DFT results

1. NiRhF6 (space group No. 148): sX-LDA magnetic moment per atom 0.38 μ_B/atom
2. L21 MnRh2Al: OFR2 magnetic moment per atom 1.02 μ_B/atom
3. Fr2MnI5Cl (space group No. 107): PBEsol+U magnetic moment per atom 0.34 μ_B/atom
4. MoNi4 (space group R-3m): DFT (PBEsol) magnetic moment per atom 0.32 μ_B/atom
5. Fe2AlB2 (space group Cmmm): r2SCAN+rVV10 magnetic moment per atom 0.60 μ_B/atom; vs measured: saturation moment per atom = 0.5 μB (orthorhombic AlFe2B2 type, powder, SQUID magnetometry)
6. Ra2LaRuO6 (space group No. 225): r2SCAN meta-GGA (remark: not the ground state) magnetic moment per atom 0.30 μ_B/atom
7. GdRu2 (space group No. 227): PBEsol+U (remark: not the ground state) magnetic moment per atom 0.00 μ_B/atom; vs measured: GdRu2 (MgZn2 type, P63/mmc): saturation moment per atom = 2.1 μB (0 K)
8. CdHg2MnS4 (space group No. 8): HSE06 hybrid DFT (remark: not the ground state) magnetic moment per atom 0.62 μ_B/atom
9. Ir2Ni (space group No. 164), uniaxial [11-20] strain of -1%: HISS magnetic moment per atom 0.37 μ_B/atom
10. Heusler FeCo2Ge (space group Fm-3m), +0.8% uniaxial strain along [111]: AM05+SOC magnetic moment per atom 1.37 μ_B/atom; vs measured: unstrained FeCo2Ge (Fm-3m): net moment = 1.44 μB/atom
11. CoNi2 (space group No. 139), (001)-plane biaxial strain: -0.5%: mBEEF magnetic moment per atom 1.06 μ_B/atom
12. BaNiZnCl6 (space group No. 149): r2SCAN meta-GGA magnetic moment per atom 0.22 μ_B/atom
13. CuSiO3 (space group No. 51), (001)-plane biaxial strain: -0.5%: RS-DDH (remark: not the ground state) magnetic moment per atom 0.20 μ_B/atom
14. Y4TiAl5 (space group No. 123): DFT-LDA magnetic moment per atom 0.07 μ_B/atom
15. KDyTe2 (space group R-3m): r2SCAN meta-GGA magnetic moment per atom 1.23 μ_B/atom
16. B19 TiAu (space group Pmma): TPSS magnetic moment per atom 0.49 μ_B/atom